DFT results

DFT-HSE06 predicts that CaSiO3 (space group C2/c) has a calculated minimum direct band gap of 6.59 eV.
DFT-HSE06 gives LuBiO3 (space group R3c) a calculated minimum direct band gap of 4.44 eV.
DFT-HSE06 predicts that KYO2 (space group R-3m) has a calculated minimum direct band gap of 5.81 eV.
DFT-HSE06 predicts that rhombohedral YOF (space group R-3m) has a calculated minimum direct band gap of 6.64 eV. Experiment gives it a band gap of 7.2 eV (powder).